In experiments on ThS2 (Pnma), the formation enthalpy is -626.3 kJ/mol (298 K). We ran vdW-DF2 on PbCl2-type ThS2 [Pnma] and found that its formation energy is -2.21 eV per atom.
When alpha-BeH2 [Ibam] is calculated with rVV10, the elastic constant C33 is 90.3 GPa, the elastic constant C44 is 30.7 GPa and the elastic constant C66 is 22.8 GPa.
When SrGeO3 (Pm-3m) is measured, the bulk modulus is 194 GPa (powder X-ray diffraction in a diamond anvil cell). We ran DFT (LDA) on strontium germanate [No. 221] and found that its bulk modulus is 199 GPa.
We ran LAK on Cs2NaBiCl6 [Fm-3m] and found that its theoretical least direct gap is 4.58 eV.
Experimentally, VSi2 (P6422) has a volume of 12.82 Å³/atom (diffraction). When hexagonal vanadium disilicide is calculated with revPBE, the volume is 12.9 Å³ per atom.
We ran rev-vdW-DF2 on Pd₂Al [No. 62] and found that its formation energy is -0.83 eV per atom.
Experiment gives AgTe (Pnma) a band gap of 0.73 eV (orthorhombic). We ran r²SCAN, corrected for spin-orbit coupling on empressite (AgTe) and found that its theoretical band gap is 0.49 eV.
When scheelite-type sodium periodate [No. 88] is calculated with r²SCAN0, the theoretical least direct gap is 5.35 eV.
Measurements on Mo3Ga (Pm-3n) find a formation enthalpy of -66.4 kJ/mol, or -0.172 eV/atom (powder, high-temperature direct synthesis calorimetry). When A15 Mo3Ga [Pm-3n] is calculated with AM05, the formation energy is -0.20 eV per atom.
In the lab, CaNb2O6 (Pbcn) shows a static permittivity of 22.8 (298 K, component 11, at 5-500 kHz). We ran r²SCANh on fersmite (calcium metaniobate) and found that its static dielectric constant is 18.4.
As measured, MgH2 (P42/mnm) has a volume of 10.27 Å³/atom (diffraction). When alpha-magnesium hydride is calculated with PET-OMATPES (a learned potential that was trained on r²SCAN), at its own relaxed structure and not DFT's, the volume is 10.1 Å³ per atom.
In experiments on CsDyCdSe3 (Cmcm), the band gap is 2.51 eV (single crystal, (001) face). We ran r²SCANh on CsDyCdSe3 [Cmcm] (on the r2SCAN+rVV10 structure) (remark: 4f levels left out) and found that its theoretical band gap is 3.22 eV.
When FeCl2 (R-3m) is measured, the formation enthalpy is -341.8 kJ/mol, or -1.181 eV/atom (298 K, review of thermochemical data). When CdCl2-type ferrous chloride is calculated with revTPSS (remark: it relaxed far from the starting structure), the formation energy is -0.72 eV per atom.
Measurements on LuIr2 (Fd-3m) find a = 7.443 Å (diffraction). We ran r²SCAN+D4 on cubic Laves phase LuIr₂ and found that its lattice constant a is 7.444 Å.
When enargite-type copper thiophosphate is calculated with revPBE, the formation energy is -0.22 eV per atom.
Experiment gives RbI (Fm-3m) a bulk modulus of 10.6 GPa (300 K). We ran optB86b-vdW on rocksalt rubidium iodide and found that its bulk modulus is 12 GPa.